First-principles data

At the DFT-r2SCAN level, PrScO3 [No. 62] shows a static relative permittivity of 24. In the lab, PrScO3 (Pnma) shows a static permittivity of 29 (film, along b, microwave microscopy).

According to DFT-HSE06, wurtzite ZnS [P63mc] has a static relative permittivity of 8. Measurements on ZnS (F-43m) find a static permittivity of 8.9 (300 K, oscillator fit to infrared reflectivity).